Calculated properties

Compound & Symmetry & System & Theory & Result & measured \\
\hline
CdAg$_3$Na$_3$Br$_8$ & R-3m & - & r²SCAN+rVV10 shifted to the HSE06 gap & refractive index at 589 nm (across c) 1.96; refractive index at 589 nm (along c) 1.94 & - \\
AuPt$_4$Sc$_5$ & P4/mmm & - & DFT-r2SCAN & permittivity at 633 nm (ε1) -6.2; permittivity at 633 nm (ε2) 5.8 & - \\
NiMgGeO$_4$ & Imma & - & r²SCAN+U & bulk over shear modulus 2.23; longitudinal sound speed 7.48 km/s; transverse sound speed 3.96 km/s; mean sound speed 4.43 km/s; Debye temperature 606 K; minimum lattice thermal conductivity 1.8 W/(m K) & - \\
C3H4AgN3 & Pna21 & - & r²SCAN+rVV10 & electrons per atom (filled shells, H 1s) 0.7; band centre from the valence band top (filled shells, H 1s) -5.85 eV & - \\
VO$_2$Te & C2/m & - & r²SCAN+U & absorption of a small sphere in water (400 to 700 nm) 28 μm²/μm³; absorption of a small sphere in water (700 to 1350 nm) 4.2 μm²/μm³ & - \\
CrFeSe$_4$ & C2/m & - & r²SCAN+rVV10 & log moment slope with log volume 0.35; hydrostatic bulk modulus 34.0 GPa & - \\
C8H10N4NiO6S2 & P-1 & - & r²SCAN+rVV10 shifted to the HSE06 gap & onset of direct absorption at 1 per μm 3.84 eV; theoretical onset above band gap 0.25 eV; onset of direct absorption at 10 per μm 4.52 eV; direct absorption at 589 nm 0.00 per μm; efficiency of an ideal solar cell 0.5 μm thick by direct absorption 0.3 % & - \\
InPtCoZr & F-43m & - & DFT-r2SCAN & interband ε2 (3 eV) 17; interband ε2 (5 eV) 11 & - \\
PtO$_2$ & P6$_3$mc & - & r²SCAN+rVV10 & shear modulus 57.9 GPa; Young's modulus 145 GPa; Poisson ratio 0.25; density 10.9 g/cm³; hydrostatic bulk modulus 57.9 GPa; universal anisotropy index 7.2 & PtO2 (Pa-3): bulk modulus 314 GPa; PtO2 (phase not stated): density 10200 kg/m³ (298 K) \\
Zn$_2$Au$_2$ZrSc & P-3m1 & - & DFT-r2SCAN & interband ε2 (3 eV) 10; interband ε2 (5 eV) 11 & - \\
Pt$_2$Ni$_3$Si$_2$ & C2/m & - & DFT-r2SCAN & elastic constant (C44) 73.4 GPa; elastic constant (C55) 53.6 GPa; elastic constant (C66) 95.5 GPa; elastic constant (C15) -7.3 GPa; elastic constant (C25) -10.2 GPa; elastic constant (C35) 12.9 GPa & - \\
C$_2$H$_{12}$N$_6$O$_6$S$_2$Zn & Fdd2 & - & r²SCAN+rVV10 & mean Bader basin volume (Zn) 11.3 Å³; mean Bader basin volume (C) 4.5 Å³; mean Bader basin volume (O) 16.1 Å³; mean Bader basin volume (N) 17.5 Å³; mean Bader basin volume (H) 2.8 Å³; mean Bader basin volume (S) 13.4 Å³ & - \\
In$_4$AuEu & Cmcm & - & DFT-r2SCAN & volume 25 Å³/atom & volume 24.70 Å³/atom (296 K, diffraction) \\
NbCoLaBaO$_6$ & P1 & - & DFT-HSE06 & theoretical least direct gap 3.81 eV & - \\
In$_8$Zn$_3$Ca$_3$ & Immm & - & DFT-r2SCAN & wavelength (dip in reflectance) 670 nm; reflectance (dip in reflectance) 67 % & - \\
La$_2$CSe & R-3m & - & DFT-r2SCAN & plasma frequency 0.34 eV; rms Fermi velocity 2.15 ×10⁵ m/s; lowest plasma frequency 0.32 eV; highest plasma frequency 0.34 eV & - \\
AlGa$_3$Sr & I4mm & - & DFT-r2SCAN & field gradient Vzz (Sr) 1.59 ×10²¹ V/m²; field gradient's asymmetry (Sr) 0.00; quadrupole coupling size (Sr) 11.8 MHz; highest NQR line (Sr) 1.96 MHz; field gradient Vzz (Al) -0.83 ×10²¹ V/m²; field gradient's asymmetry (Al) 0.00 & - \\
Zr6NbRh5 & Immm & - & DFT-r2SCAN & nearest neighbours (Zr–Rh) 2.82 Å; nearest neighbours (Zr–Nb) 2.86 Å & - \\
SnPuNa$_2$Cl$_8$ & P2/m & - & DFT-HSE06 & theoretical least direct gap 0.17 eV & - \\
C$_5$H$_2$BrI$_2$N & Pnma & - & r²SCAN+rVV10 & mean Bader charge (C) 0.14 e; mean Bader charge (H) 0.09 e; mean Bader charge (N) -1.30 e; mean Bader charge (I) 0.21 e; mean Bader charge (Br) -0.02 e & - \\
MgZn3W4O16 & P2 & - & DFT-HSE06 & theoretical band gap 4.5 eV & - \\
Y4PdAu3 & Pmm2 & - & DFT-r2SCAN & field gradient Vzz (Pd) -6.23 ×10²¹ V/m²; field gradient's asymmetry (Pd) 0.24; quadrupole coupling size (Pd) 99.5 MHz; highest NQR line (Pd) 29.5 MHz & - \\
AuCu$_4$Pd$_3$ & P4/mmm & - & DFT-r2SCAN & interband ε2 (0.5 eV) 37; interband ε2 (0.75 eV) 36; interband ε2 (1 eV) 32; interband ε2 (1.25 eV) 32; interband ε2 (1.5 eV) 27; interband ε2 (2 eV) 16 & - \\
Cu$_2$LuO$_4$ & C2/c & - & DFT-r2SCAN & gap slope with pressure -4.5 meV/GPa; theoretical gap slope with log volume 0.80 eV; theoretical least direct gap slope with log volume 0.68 eV; log moment slope with log volume 0.19; hydrostatic bulk modulus 179 GPa & - \\
NpCs$_2$I$_2$Br$_4$ & I4/mmm & - & r²SCAN+U & nearest neighbours (Np–Br) 2.76 Å; nearest neighbours (Np–I) 3.01 Å; nearest neighbours (Cs–I) 4.07 Å & - \\
Sr2Pt4InAs3 & P-4m2 & - & DFT-r2SCAN & wavelength (dip in reflectance) 420 nm; reflectance (dip in reflectance) 32 % & - \\
InNiDy & P-62m & - & DFT-r2SCAN & electrons per atom (filled shells, Dy 5d) 2.2; band centre from the Fermi level (filled shells, Dy 5d) -2.13 eV; electrons per atom (filled shells, Ni 3d) 8.9; band centre from the Fermi level (filled shells, Ni 3d) -1.63 eV; electrons per atom (filled shells, In 5s) 1.1; band centre from the Fermi level (filled shells, In 5s) -5.91 eV & - \\
SrRuO4 & I41/amd & - & DFT-r2SCAN & gap slope with pressure -10.6 meV/GPa; theoretical gap slope with log volume 0.68 eV; theoretical least direct gap slope with log volume 0.07 eV; log moment slope with log volume 0.07; hydrostatic bulk modulus 63.9 GPa & - \\
Mg6AgGa & I4/mmm & - & DFT-r2SCAN & mean Bader charge (Mg) 0.65 e; mean Bader charge (Ag) -1.99 e; mean Bader charge (Ga) -1.93 e & - \\
Sr$_2$Eu(PO$_4$)$_2$ & R$\bar{3}$m, no. 166 & 151Eu Mössbauer parameters & DFT-r2SCAN & isomer shift against EuF3 (Eu) -15.3 mm/s; quadrupole coupling (Eu) -28.81 mm/s; field gradient Vzz (Eu) -22.9 ×10²¹ V/m²; field gradient's asymmetry (Eu) 0.00 & - \\
C13H10ClN3OS & P-1 & - & r²SCAN+rVV10 shifted to the HSE06 gap & refractive index at long wavelengths 1.84; electronic permittivity 3.38; refractive index at 589 nm 1.90; birefringence at long wavelengths 0.234; birefringence at 589 nm 0.256; Abbe number 18 & - \\
SnCuBi$_2$Se$_5$ & Cmc2$_1$ & - & DFT-HSE06 & theoretical band gap 0.0 eV & - \\